cubic AlBiO3; HSE06 hybrid DFT; computed smallest direct gap: 3.005 eV
SrCaMg4O6 (C2/m), +1.5% biaxial strain in the (001) plane, other dimensions held; DD-RSH-CAM; computed smallest direct gap: 6.349 eV
AuNCO (Cmcm), at 8 GPa; HSE06+D3; computed smallest direct gap: 1.743 eV
KAlSe2 (I4/mcm), +2.4% biaxial strain in the (001) plane, other dimensions held; B3LYP; computed smallest direct gap: 4.299 eV; median energy of the optical transitions: 7.395 eV
RbHg2GaTe4 (No. 23), constrained to the RbHg2InTe4 lattice; evGW@r2SCAN; computed smallest direct gap: 2.557 eV
cubic pyrochlore calcium pyrotantalate, biaxially strained by -2% in the (001) plane; HSE06 hybrid DFT; computed smallest direct gap: 3.740 eV; hole mass (harmonic mean over directions): 1.629 m_e; energy relative to the unstrained cell: 11.30 meV/atom; mean in-plane stress, positive in tension: -6.894 GPa
MgGa2Te4 (No. 97), at 4 gigapascals; mTASK; computed smallest direct gap: 0.597 eV
Cd2Pb3SnS6 (No. 156); HSE06 hybrid DFT; computed smallest direct gap: 0.854 eV
Sn2H2Cl4 (P21/c), at 0.5 GPa; HSE06 hybrid DFT; computed smallest direct gap: 4.340 eV; hole mass (harmonic mean over directions): 1.660 m_e
tausonite (strontium titanate); DD-r2SCANH; computed smallest direct gap: 4.169 eV [measured: smallest direct gap 3.75 eV (perovskite, ellipsometry)]
zircon-type ScPO4 (I41/amd), +2.4% uniaxial strain along [100], other dimensions held; mBJ; computed smallest direct gap: 5.715 eV
C2ZnN2 (I-42d), at 8 GPa; r2SCAN meta-GGA; computed smallest direct gap: 5.214 eV